Calculated properties

ordered Hg₀.₅Zn₀.₅BeSSe (No. 35); MACE-MPA-0 (machine-learned potential); volume per atom: 20 A^3/atom
pyrite-type SnO₂ (No. 205); GGA-PBEsol; volume per atom: 11 A^3/atom [experiment: SnO2 (P42/mnm): volume 11.92 Å³/atom (diffraction)]
Mg2NiPd (Fm-3m); PET-OMat-S (machine-learned potential); volume per atom: 15 A^3/atom
intermetallic NbRh₂Cu (No. 123); vdW-DF3-opt1; volume per atom: 14 A^3/atom
Hg3Ga3Te2SeI3 (P31m); DFT-LDA; volume per atom: 31 A^3/atom
intermetallic Rh₅Ni (No. 123), ε_[001] = -1%, uniaxial; HSE; volume per atom: 13 A^3/atom
CaV₂O₆ (calcium vanadium oxide) (No. 12); PET-MAD-S 1.6 (machine-learned potential); volume per atom: 15 A^3/atom
intermetallic Hf₄PdCu (No. 123); vdW-DF-cx; volume per atom: 18 A^3/atom
La₂PtSe (lanthanum platinum selenide) (No. 166); r²SCAN; volume per atom: 29 A^3/atom
Sr₂GaSbO₆ (No. 87); PET-OMAD-S (machine-learned potential); volume per atom: 12 A^3/atom
TiGaAs (titanium gallium arsenide) (No. 129); r2SCAN+SOC; volume per atom: 17 A^3/atom
GaPSiS (No. 156); PET-OMat-S+D3(BJ) (machine-learned potential); volume per atom: 20 A^3/atom
MgZnSi (magnesium zinc silicide) (No. 216); r²SCAN; volume per atom: 18 A^3/atom
intermetallic Hf₃Ru₂Ir (No. 123); r²SCAN; volume per atom: 17 A^3/atom
C₂H₆Zn (No. 14), external pressure of 1 GPa; r2SCAN+D3(BJ); volume per atom: 9 A^3/atom
4H-SiC; HSE; volume per atom: 10 A^3/atom [experiment: SiC (R3m): volume 10.35 Å³/atom (diffraction)]
orthorhombic PbO, -1% equibiaxial strain in (100); rVV10; volume per atom: 20 A^3/atom [experiment: unstrained PbO (Pbcm): volume 19.22 Å³/atom (diffraction)]
MgVO3 (Cmcm); GGA-PBEsol; volume per atom: 14 A^3/atom [experiment: MgVO3 (Cmmm): volume 13.88 Å³/atom (diffraction)]
chalcopyrite CuAlS₂; TPSSh; volume per atom: 19 A^3/atom [experiment: volume 18.38 Å³/atom (diffraction)]
AgInSTe (I212121); GGA-PBEsol; volume per atom: 28 A^3/atom
intermetallic MnCo₂In₃ (No. 65); r2SCAN+rVV10; volume per atom: 18 A^3/atom
IrF3 (R-3c); mBEEF; volume per atom: 12 A^3/atom [experiment: volume 12.13 Å³/atom (diffraction)]
K₂CoF₂Br₂ (No. 12), -1% equibiaxial strain in (001); GGA-PBEsol (remark: doubtful: the cell isn't fully relaxed); volume per atom: 22 A^3/atom
Sc₂SbBi (No. 194); GGA-PBEsol; volume per atom: 26 A^3/atom